cubic Ba2ZrTiO6 (Fm-3m), +1.6% (110) biaxial strain, out-of-plane dimension fixed; HSE; calculated energy gap 3.76 eV [experiment: unstrained Ba2ZrTiO6 (alloy, Pm-3m): band gap = 3.3 eV (diffuse reflectance)]
tetragonal Nb2CN (P4/nmm), -2.4% [001] uniaxial strain, lateral dimensions fixed; PET-OMAD-S (machine-learned potential); strain energy E_s 10.97 meV/atom; σ_uniaxial (tensile > 0) -14.20 GPa
RuCoH3 (Cmcm); optB86b-vdW (remark: doubtful: it includes the strain energy of another functional's geometry); formation energy per atom 0.24 eV per atom
rhombohedral Al2AsSb (R3m); PET-OMat-S (machine-learned potential); formation energy per atom -0.28 eV per atom
monoclinic OsRuAs4 (P2/m), -1.5% uniaxial deformation along [001]; GGA-PBE; lowest optical phonon frequency at Γ (imaginary shown as negative) 128.5 1/cm
Pd3Nb2Se8 (Pbam); GGA-PBE; electron effective mass m* 0.56 m0
Ga5P4As (Imm2), on the lattice of Al5P4As; HSE06@PBE; calculated energy gap 2.08 eV [experiment: unstrained Ga5P4As (alloy, F-43m): band gap = 2.2 eV (300 K)]
rhombohedral Ga2TeSe (R3m), biaxially strained by -1% in the (0001) plane; MACE-MPA-0+D3(BJ) (machine-learned potential); volume per atom 26.6 Å^3/atom